Simulation summary

Sr2Pt4InSb3 [P-4m2] was studied in DFT-r2SCAN, where its volume equals 23 Å^3/atom.
Within DFT-r2SCAN, Ca4CePu3N8 [R-3m] is found to have a volume of 15 Å^3/atom.
Within r²SCAN+rVV10, Y9C4OI8 [Pmmn] is found to have a volume of 27 Å^3/atom. In the lab, it shows a volume of 27.47 Å³/atom (diffraction).
ZrCo4Al8 [I4/mmm, no. 139] was studied in DFT-r2SCAN, where its volume equals 14 Å^3/atom.
Within r²SCAN+rVV10, H3TeSBr3 [P1, no. 1] is found to have a volume of 23 Å^3/atom.
Within DFT-r2SCAN, Nb3Zn [Pm-3n] is found to have a volume of 17 Å^3/atom.
Within DFT-r2SCAN, Ag3(O2)F2 [C2/m, no. 12] is found to have a volume of 14 Å^3/atom.
Within DFT-r2SCAN, Nb3AuN [Cmcm, no. 63] is found to have a volume of 15 Å^3/atom.
Y2Cu2Te [P-6m2, no. 187] was studied in DFT-r2SCAN, where its volume equals 23 Å^3/atom.
Within DFT-r2SCAN, Fe3Pt [Pm-3n, no. 223] is found to have a volume of 13 Å^3/atom. When Fe3Pt (Pm-3m) is measured, the volume is 14.49 Å³/atom (diffraction).
K3Na2AlF9 [P-3m1, no. 164] was studied in DFT-r2SCAN, where its volume equals 14 Å^3/atom.
Within r²SCAN+rVV10, C12H14CdCl2N2 [P2_1/c, no. 14] is found to have a volume of 10 Å^3/atom.
Within DFT-r2SCAN, MoPd6Pt2 [C2/m] is found to have a volume of 15 Å^3/atom.
Mg4Ag3Bi [R-3m, no. 166] was studied in DFT-r2SCAN, where its volume equals 21 Å^3/atom.
Within DFT-r2SCAN, ScRuGa [Imma, no. 74] is found to have a volume of 16 Å^3/atom.
Within DFT-r2SCAN, Co2NiRh [I4/mmm, no. 139] is found to have a volume of 12 Å^3/atom.
Zr2Ti3Rh [R-3m, no. 166] was studied in DFT-r2SCAN, where its volume equals 18 Å^3/atom.
Within DFT-r2SCAN, MoNi4Rh [F-43m, no. 216] is found to have a volume of 12 Å^3/atom.
Within DFT-r2SCAN, Ca8Zn2Ga [C2/m, no. 12] is found to have a volume of 32 Å^3/atom.
Within DFT-r2SCAN, Sr3Ni3Ga8 [Immm, no. 71] is found to have a volume of 19 Å^3/atom.
Within r²SCAN+rVV10, RbCu2ThCl8 [P-1, no. 2] is found to have a volume of 28 Å^3/atom.
Within r²SCAN+rVV10, Cs4BeSb2 [R-3m, no. 166] is found to have a volume of 49 Å^3/atom.
Within r²SCAN+rVV10, CaScSb [P4/nmm, no. 129] is found to have a volume of 27 Å^3/atom.
LiPuVF6 [P-31c, no. 163] was studied in r²SCAN+U, where its volume equals 13 Å^3/atom.